DFT results

Within r²SCAN+rVV10, Sc3ZrRu2CuCd (space group C2/m) is found to have a mean atomic volume of 17.8 Å^3/atom. Within r²SCAN+rVV10, Cu2Se3 (space group Pnma) (no spin) is found to have a ρ_calc of 5.93 g/cm3, a cohesive energy (E_coh) of 3.41 eV/atom and a Fermi-level density of states of 0.535 per eV per atom. Within HSE06, BeCN2 (space group Pca21) is found to have a calculated smallest direct band-gap energy E_g,dir of 3.05 eV. Y7NiB13 (space group P-6) was studied in r2SCAN, where its mean atomic volume equals 12.5 Å^3/atom. MgC2 (magnesium acetylide) (space group P42/mnm) was studied in r2SCAN, where its net magnetic moment μ equals 0.00 Bohr magnetons per atom. Within r²SCAN+rVV10, PtIrBr7 (space group R-3) is found to have a mean atomic volume of 27.0 Å^3/atom. AlNb3O6 (space group R3m) was studied in r2SCAN (remark: the magnetic order is undecided), where its net magnetic moment μ equals 0.04 Bohr magnetons per atom. Within r²SCAN+rVV10, VOSe (space group Pnma) is found to have a largest site-resolved magnetic moment of 1.29 μ_B, a magnetization of 0.40 T, a Fermi-level spin polarization magnitude of 64 % and an energy gain of the FM state over the most stable alternative spin configuration of 10 meV per magnetic atom. Within r2SCAN, ZnTa2N4 (space group Fd-3m) is found to have a net magnetic moment μ of 0.00 Bohr magnetons per atom. Y2GeTe4 (space group P1) was studied in r²SCAN+rVV10, where its ρ_calc equals 5.55 g/cm3, its energy relative to competing phases equals 21 meV/atom and its cohesive energy (E_coh) equals 4.45 eV/atom. Within r2SCAN, the (10-17) surface of Ta2Mo2C3 (space group R-3m) is found to have a surface formation energy of 1.85 J/m². Within r2SCAN, Na2MnAlH6 (space group Fm-3m) is found to have a calculated smallest direct band-gap energy E_g,dir of 0.66 eV. Mn4Ge (space group C2/m) was studied in r2SCAN, where its mean atomic volume equals 15.1 Å^3/atom. Within r2SCAN, Cu4MgO3 (space group Pm) is found to have a net magnetic moment μ of 0.00 Bohr magnetons per atom. Within r2SCAN, Pd3Ge2O5 (space group C2/m) is found to have a formation energy per atom of -1.16 eV/atom. Within r²SCAN+rVV10, AuSb2Xe2F12 (space group P-1) is found to have a formation energy per atom of -1.96 eV/atom. CsCl-type rubidium bromide was studied in r²SCAN+rVV10, where its modulus of elasticity in shear equals 12 GPa and its elastic modulus equals 30 GPa. Measurements on RbBr (Fm-3m) find a Young's modulus of 17 GPa (polycrystal, 298 K). Measurements on RbBr (rock salt, Fm-3m) find a shear modulus of 6.35 GPa (single crystal, 300 K, Hill average of measured single-crystal constants, ultrasonic pulse). Within r2SCAN, Ba2PtO2 (space group I4/mmm) (remark: with spin-orbit coupling) is found to have an energy relative to competing phases of 53 meV/atom. Within r²SCAN+rVV10, cubic copper oxyselenite is found to have a net magnetic moment μ of 0.14 Bohr magnetons per atom. In experiments on Cu2O(SeO3) (P213), the net moment is 0.143 μB/atom (at 2 K, by SQUID magnetometry, on a single crystal). La6Gd2O11 (space group P63mc) was studied in r2SCAN, where its formation energy per atom equals -3.53 eV/atom. Within r2SCAN, the (100) surface plane of SrFe5P3 (space group Cmcm) is found to have a work function φ of 3.84 eV. CsK2CuGe4 (space group Pnma) was studied in r2SCAN, where its ρ_calc equals 3.96 g/cm3, its energy relative to competing phases equals 58 meV/atom and its cohesive energy (E_coh) equals 2.92 eV/atom. Cr2Ru2O11 (space group R-3m) was studied in r²SCAN+U+rVV10, where its net magnetic moment μ equals 0.00 Bohr magnetons per atom. SrNi2C2 (space group Pbam) was studied in r2SCAN, where its mean atomic volume equals 15.3 Å^3/atom.